Y<sub>3</sub>MnO (P4/mbm); HSE06 (remark: doubtful: it includes the strain energy of another functional's geometry); formation energy -1.23 eV/atom
Cr<sub>8</sub>N (P4<sub>2</sub>/mnm); HSE06; formation energy 0.87 eV/atom
NbW<sub>2</sub>AlC<sub>2</sub> (P6<sub>3</sub>/mmc); HSE06 (remark: doubtful: it includes the strain energy of another functional's geometry); formation energy -0.24 eV/atom
C<sub>18</sub>H<sub>12</sub>N<sub>2</sub>O<sub>2</sub> (P-1); LDA (remark: doubtful: it includes the strain energy of another functional's geometry); formation energy -0.17 eV/atom
Ti3B2O (C2/m); r2SCAN; formation energy -1.35 eV/atom
Sc<sub>3</sub>InAlN<sub>5</sub> (R3m); LAK (remark: doubtful: it includes the strain energy of another functional's geometry); formation energy -1.44 eV/atom
Co2PtSiO4 (Fmm2); PBEsol (remark: doubtful: it relaxed to a cell whose proportions differ from the given one's by over 8%); formation energy -0.98 eV/atom
C<sub>9</sub>H<sub>7</sub>Sb<sub>3</sub> (P-1); r2SCAN (remark: doubtful: it includes the strain energy of another functional's geometry); formation energy 0.35 eV/atom
Ag2ZnAlTe4 (Ama2); PET-OMat-S (machine-learned potential); formation energy -0.28 eV/atom
Zr2FeRh (Cmmm); PBEsol; formation energy -0.50 eV/atom
Ba<sub>4</sub>Au<sub>2</sub>BiP (Pmmm); r2SCAN+D3(BJ) (remark: doubtful: it includes the strain energy of another functional's geometry); formation energy -1.04 eV/atom
Zn<sub>3</sub>CdSn<sub>4</sub>As<sub>6</sub>Sb<sub>2</sub> (P1); SCAN+rVV10 (remark: doubtful: it includes the strain energy of another functional's geometry); formation energy -0.11 eV/atom
Sr<sub>2</sub>VS<sub>4</sub> (I4/mmm); PBEsol; formation energy -1.56 eV/atom
Pt<sub>8</sub>Sn (I4/mmm); PET-OMat-S (machine-learned potential); formation energy -0.16 eV/atom
CoGe2 (C2/m); optB86b-vdW (remark: doubtful: it includes the strain energy of another functional's geometry); formation energy -0.14 eV/atom
Hg<sub>3</sub>Zn<sub>2</sub>Se<sub>5</sub> (Cm); LDA (remark: doubtful: it includes the strain energy of another functional's geometry); formation energy -0.37 eV/atom
IF<sub>3</sub> (P-1); vdW-DF-cx (remark: doubtful: it includes the strain energy of another functional's geometry); formation energy -1.35 eV/atom
Pt<sub>2</sub>CuZn (Fm-3m); TM; formation energy -0.37 eV/atom
Rb<sub>2</sub>ZrClBr<sub>5</sub> (I4mm); optB88-vdW; formation energy -2.03 eV/atom
Hf<sub>2</sub>S<sub>2</sub>SeTe (Cm), Cm atomic arrangement with 30% mixed pairs; BEEF-vdW (remark: doubtful: it includes the strain energy of another functional's geometry); formation energy -1.16 eV/atom
MgMoN2 (R-3m); RPA@r2SCAN; formation energy -0.70 eV/atom
SbOBr2I (C2/m); r2SCAN+D3(BJ) (remark: doubtful: it includes the strain energy of another functional's geometry); formation energy -0.74 eV/atom
K2CaBr4 (I4/mmm); PBEsol; formation energy -1.97 eV/atom
Al<sub>2</sub>CuAgO<sub>4</sub> (P-6m2); PBEsol; formation energy -2.11 eV/atom
Zr<sub>2</sub>NiSi<sub>2</sub> (Immm); RPA@r2SCAN; formation energy -0.87 eV/atom
TaV<sub>3</sub>Pt<sub>4</sub> (Pmm2); PET-OMat-S (machine-learned potential); formation energy -0.46 eV/atom
MgHfNbAg (P4mm); optB88-vdW (remark: doubtful: it includes the strain energy of another functional's geometry); formation energy 0.01 eV/atom
Ti2V6SiGe3 (C2); PBEsol; formation energy -0.38 eV/atom
W<sub>2</sub>MoS<sub>4</sub>Te<sub>2</sub> (P3m1); r2SCAN+D3(BJ) (remark: doubtful: it includes the strain energy of another functional's geometry); formation energy -0.70 eV/atom
Zr<sub>3</sub>Ru<sub>4</sub>Ge<sub>4</sub> (Immm); r2SCAN; formation energy -0.66 eV/atom
LaIrPdSb<sub>2</sub> (P4/nmm); PBEsol; formation energy -0.83 eV/atom
roquesite (CuInS<sub>2</sub>); r2SCAN+D3(BJ) (remark: doubtful: it includes the strain energy of another functional's geometry); formation energy -0.68 eV/atom; vs experiment: formation enthalpy = -0.574 eV per atom (give or take 0.034, from 902 to 1,110 K, by Knudsen-cell mass spectrometry)